DFT results

1. PdCu4Sn in F-43m: PET-OMat-S (machine-learned potential) (remark: without LO-TO splitting) top zone-centre optical mode 321 cm-1
2. CdSbP in I212121: r²SCAN (remark: without LO-TO splitting) top zone-centre optical mode 337 cm-1
3. Rb2VCl3F in Immm, [001] axis strained uniaxially by +2.4%: r²SCAN (remark: not the ground state; without LO-TO splitting) top zone-centre optical mode 370 cm-1
4. LaCu2Ga3 in P6/mmm: r²SCAN (remark: without LO-TO splitting) top zone-centre optical mode 242 cm-1
5. Pb2MgSnS4 in P2/m: r²SCAN (remark: without LO-TO splitting) top zone-centre optical mode 249 cm-1
6. InGaS3 in Cmc21, [100] axis strained uniaxially by -1%: r2SCAN+D3(BJ) (remark: without LO-TO splitting) top zone-centre optical mode 394 cm-1
7. delafossite LaCuO2, [11-20] axis strained uniaxially by +3%: WC (remark: without LO-TO splitting) top zone-centre optical mode 641 cm-1; vs measured: unstrained LaCuO2 (3-layer polytype, R-3m): highest zone-centre phonon = 652 cm⁻¹ (powder, Raman)
8. LaCdSi in I41md: r²SCAN (remark: without LO-TO splitting) top zone-centre optical mode 310 cm-1